Calculated properties

PBE predicts that Ga<sub>4</sub>InAlAs<sub>6</sub> in Cm (+1.2% (001) biaxial strain) has a volume of 26 Å³ per atom.

PBE predicts that orthorhombic Ge$_{2}$Sn$_{2}$STe$_{3}$ in Pmmm has a volume of 29 Å³ per atom.

revPBE predicts that Sr3Hf2PbO9 in P-3m1 has a volume of 15 Å³ per atom.

PBE gives rhombohedral Ni$_{3}$Fe in R-3m a volume of 11 Å³ per atom. Experimentally, Ni3Fe (Pm-3m) has a volume of 11.14 Å³/atom (diffraction).

PET-OMAD-S (machine-learned potential) predicts that trigonal ScYGaN$_{3}$ in P3m1 has a shear modulus (Hill average) of 71.75 GPa, a Young's modulus (Hill average) of 190.8 GPa, an elastic constant C11 of 333.0 GPa, an elastic constant C12 of 138.7 GPa, an elastic constant C13 of 92.95 GPa and an elastic constant C33 of 364.9 GPa.

PBE gives monoclinic TaNb$_{3}$As$_{2}$N$_{2}$ in Cm a formation energy of -0.6 eV per atom.

PBEsol predicts that BaSrTi2O6 in Amm2 has an energy relative to the Pmm2 order of 3.717 meV/atom.

PBEsol predicts that hexagonal CdTe in P6$_{3}$mc (+1.6% equibiaxial strain in (0001)) has a lattice constant a of 4.642 Å, a lattice constant c of 7.402 Å, a density of 5.771 g/cm³, a mean distance to the nearest neighbour of 2.813 Å, a shortest distance from Cd to its first shell of neighbours of 2.813 Å and a longest distance from Cd to its first shell of neighbours of 2.823 Å. Experimentally, unstrained CdTe (hexagonal, P63mc) has a = 4.57, c = 7.47 Å. Experimentally, unstrained CdTe (wurtzite, P63mc) has a density of 5.9 g/cm³ (300 K).

r2SCAN predicts that tetragonal NiCuAl$_{2}$ in P4/mmm (-4.5% (110) biaxial strain, out-of-plane dimension fixed) has a density of states within about 0.2 eV of the Fermi level of 0.213 states/eV per atom and a mean Fermi velocity of 9.536 10⁵ m/s.

PET-OMat-S (machine-learned potential) predicts that monoclinic Ni$_{3}$Cu$_{4}$ in C2/m has a formation energy of 0.0 eV per atom.

PBEsol gives rhombohedral PdAl in R-3m an elastic constant C13 of 107.3 GPa, an elastic constant C33 of 335.7 GPa, an elastic constant C44 of 59.08 GPa, a Poisson's ratio (Hill average) of 0.336, a longitudinal speed of sound in a polycrystal of 5.549 km/s and a transverse speed of sound in a polycrystal of 2.758 km/s.

PBEsol predicts that orthorhombic Ta$_{3}$Nb$_{3}$Sn$_{2}$ in Pmm2 (+1% [100] uniaxial strain) has a longest distance from Nb to its first shell of neighbours of 3.265 Å and a mean transverse strain of -0.304 %.